{"formula": "monoclinic AgCNS", "case": "boron on the carbon site (B(C)), 1 out of 8", "xc": "optB88-vdW", "calculated width of the largest electronic gap close to E_F [eV]": 2.334, "calculated gap between the highest occupied and lowest unoccupied levels [eV]": 0.000, "experimental value": "AgCNS (C2/c): band gap 3.4 eV (powder, nanostructure, diffuse reflectance)"}
{"formula": "KNa2SbCl6", "sg": "R3", "case": "Rb substituting for Na (site 1 of 2), 1 in 8", "xc": "HISS", "calculated width of the largest electronic gap close to E_F [eV]": 4.930, "calculated gap between the highest occupied and lowest unoccupied levels [eV]": 4.930}
{"formula": "NbVO5", "sg": "Pmn21", "case": "molybdenum on the niobium site (Mo(Nb)), 12.5% Mo doping", "xc": "HSE06", "calculated width of the largest electronic gap close to E_F [eV]": 2.327, "calculated gap between the highest occupied and lowest unoccupied levels [eV]": 2.327, "net spin magnetic moment per cell [Bohr magnetons]": 1}
{"formula": "InGa3Al2N6", "sg": "P2", "case": "neutral gallium monovacancy (V(Ga)) (site 2 of 2), 24-site supercell", "xc": "r2SCAN+D3(BJ)", "calculated width of the largest electronic gap close to E_F [eV]": 0.642, "calculated gap between the highest occupied and lowest unoccupied levels [eV]": 0.000}
{"formula": "Mg2RuH6", "sg": "Fm-3m", "case": "neutral magnesium antisite on the ruthenium site (Mg(Ru)), 72-site supercell", "xc": "PBEsol", "calculated width of the largest electronic gap close to E_F [eV]": 2.362, "calculated gap between the highest occupied and lowest unoccupied levels [eV]": 2.362}
{"formula": "zinc tungstate", "sg": "P2/c", "case": "gallium on the tungsten site (Ga(W)), 12.5% Ga doping", "xc": "r2SCAN+D3(BJ)-ATM", "calculated width of the largest electronic gap close to E_F [eV]": 2.101, "calculated gap between the highest occupied and lowest unoccupied levels [eV]": 0.000}
{"formula": "indium vanadate-III", "case": "zinc on the vanadium site (Zn(V)), 1 out of 6", "xc": "HSE06", "calculated width of the largest electronic gap close to E_F [eV]": 1.710, "calculated gap between the highest occupied and lowest unoccupied levels [eV]": 0.977, "net spin magnetic moment per cell [Bohr magnetons]": 3, "largest atomic spin magnetic moment [Bohr magnetons]": 0.893}
{"formula": "hexagonal GeSb4Te7", "sg": "P-3m1", "xc": "mBEEF", "calculated width of the largest electronic gap close to E_F [eV]": 0.347, "calculated gap between the highest occupied and lowest unoccupied levels [eV]": 0.347, "experimental value": "GeSb4Te7 (amorphous): optical gap 0.5 eV (film, optical transmission)"}
{"formula": "Ga4BAs5", "sg": "R3m", "case": "neutral Ga-on-B antisite, 70-atom cell", "xc": "r2SCAN+D4", "calculated width of the largest electronic gap close to E_F [eV]": 0.367, "calculated gap between the highest occupied and lowest unoccupied levels [eV]": 0.367}
{"formula": "Na4Ag2PSb", "sg": "Amm2", "case": "neutral sodium antisite on the silver site (Na(Ag)), 32-site supercell", "xc": "vdW-DF3-opt1", "calculated width of the largest electronic gap close to E_F [eV]": 0.441, "calculated gap between the highest occupied and lowest unoccupied levels [eV]": 0.441}
{"formula": "Sr5CaO6", "sg": "C2/m", "case": "P substituting for O (site 2 of 2), 1 in 24", "xc": "PBEsol", "calculated width of the largest electronic gap close to E_F [eV]": 1.986, "calculated gap between the highest occupied and lowest unoccupied levels [eV]": 0.163}
{"formula": "β-selenium dioxide", "case": "iron on the selenium site (Fe(Se)) (site 1 of 2), 6.25% Fe doping", "xc": "HSE06", "calculated width of the largest electronic gap close to E_F [eV]": 2.597, "calculated gap between the highest occupied and lowest unoccupied levels [eV]": 2.597, "net spin magnetic moment per cell [Bohr magnetons]": 4, "largest atomic spin magnetic moment [Bohr magnetons]": 3.148}
{"formula": "Ga3AlP4", "sg": "I-42m", "case": "tin on the phosphorus site (Sn(P)), 1 out of 16", "xc": "AM05", "calculated width of the largest electronic gap close to E_F [eV]": 0.673, "calculated gap between the highest occupied and lowest unoccupied levels [eV]": 0.000}
{"formula": "Cs2V5O13", "sg": "I4mm", "case": "neutral oxygen monovacancy (v(O)) (site 4 of 4), 40-site supercell", "xc": "PBEsol", "remark": "doubtful: the moment doesn't fit the electron count, so bands are partly filled on this k-mesh", "calculated width of the largest electronic gap close to E_F [eV]": 1.519, "calculated gap between the highest occupied and lowest unoccupied levels [eV]": 0.000}
{"formula": "Ga7AlTe2Se6", "sg": "P3m1", "case": "indium on the gallium site (In(Ga)) (site 3 of 7), 1 out of 28", "xc": "LDA", "calculated width of the largest electronic gap close to E_F [eV]": 0.545, "calculated gap between the highest occupied and lowest unoccupied levels [eV]": 0.545}
{"formula": "MgGa2SnN4", "sg": "Pm", "case": "arsenic on the nitrogen site (As(N)) (next to 3 Ga and 1 Mg), 1 out of 16", "xc": "HSE06", "calculated width of the largest electronic gap close to E_F [eV]": 1.614, "calculated gap between the highest occupied and lowest unoccupied levels [eV]": 1.614}
{"formula": "SrCu2SiS4", "sg": "I-42m", "case": "germanium on the silicon site (Ge(Si)), 1 out of 4", "xc": "HISS", "calculated width of the largest electronic gap close to E_F [eV]": 2.886, "calculated gap between the highest occupied and lowest unoccupied levels [eV]": 2.886, "experimental value": "undoped SrCu2SiS4 (trigonal): band gap 3.04 eV"}
{"formula": "Cd4Hg3Te7", "sg": "R3m", "case": "manganese on the cadmium site (Mn(Cd)) (site 3 of 4), 1 out of 12", "xc": "HSE06", "calculated width of the largest electronic gap close to E_F [eV]": 0.615, "calculated gap between the highest occupied and lowest unoccupied levels [eV]": 0.615, "net spin magnetic moment per cell [Bohr magnetons]": 5, "largest atomic spin magnetic moment [Bohr magnetons]": 4.642}
{"formula": "LaGe2NbO8", "sg": "I-4", "case": "yttrium on the lanthanum site (Y(La)), 1 out of 4", "xc": "r2SCAN+rVV10", "calculated width of the largest electronic gap close to E_F [eV]": 3.100, "calculated gap between the highest occupied and lowest unoccupied levels [eV]": 3.100}
{"formula": "In3Ga5P2As6", "sg": "P1", "xc": "HSE06", "calculated width of the largest electronic gap close to E_F [eV]": 0.847, "calculated gap between the highest occupied and lowest unoccupied levels [eV]": 0.847}
{"formula": "Ge7Si5", "sg": "Pm", "case": "neutral silicon antisite on the germanium site (Si(Ge)) (site 7 of 7), 24-site supercell", "xc": "r2SCANh", "calculated width of the largest electronic gap close to E_F [eV]": 1.150, "calculated gap between the highest occupied and lowest unoccupied levels [eV]": 1.150}
{"formula": "FrNa2SbS4", "sg": "I-42m", "xc": "HSE12", "calculated width of the largest electronic gap close to E_F [eV]": 3.858, "calculated gap between the highest occupied and lowest unoccupied levels [eV]": 3.858}
{"formula": "copper zinc silicon selenide", "sg": "Pmn21", "case": "antimony on the copper site (Sb(Cu)), 1 out of 8", "xc": "HSE06", "calculated width of the largest electronic gap close to E_F [eV]": 1.015, "calculated gap between the highest occupied and lowest unoccupied levels [eV]": 1.015, "experimental value": "undoped Cu2ZnSiSe4 (wurtz-stannite, Pmn21): band gap 2.2 eV (300 K, indirect)"}
{"formula": "M-fergusonite lutetium niobate", "xc": "revPBE0", "calculated width of the largest electronic gap close to E_F [eV]": 6.020, "calculated gap between the highest occupied and lowest unoccupied levels [eV]": 6.020}